Simulation summary

corundum-type chromia by LC-ωPBE (remark: not the ground state) -> volume 10 A^3/atom; vs measured: volume 9.64 Å³/atom (diffraction)
Hf3ZrN4 [Cmmm, #65] by MACE-MPA-0 (machine-learned potential) -> volume 12 A^3/atom